Cs$_2$NiRhS$_4$ in P2/m, m/n superlattice, m = 1, n = 1 / HSE06 / energy of formation: -0.76 eV per atom
MgIrRuCoC in Pmmm, 1 + 1 superlattice / LDA / energy of formation: -0.05 eV per atom
Hg$_2$Ge$_2$SeS in Pmm2, m/n superlattice, m = 1, n = 1 / LDA (remark: doubtful: it includes the strain energy of another functional's geometry) / energy of formation: -0.13 eV per atom
K$_6$OS$_2$ in P$\bar{3}$m1 / PBEsol / energy of formation: -1.04 eV per atom
Au3InBi2 in I4/mmm / r²SCAN / energy of formation: -0.04 eV per atom
Ag2SnAsSe2S2 in P1, 2 + 2 superlattice / PBEsol / energy of formation: -0.18 eV per atom
HfZrAl in Amm2, m/n superlattice, m = 1, n = 1 / r²SCAN / energy of formation: -0.29 eV per atom
B2 rhodium aluminide / PBEsol / energy of formation: -1.09 eV per atom [experiment: formation enthalpy = -212.7 kJ/mol (powder, direct synthesis calorimetry)]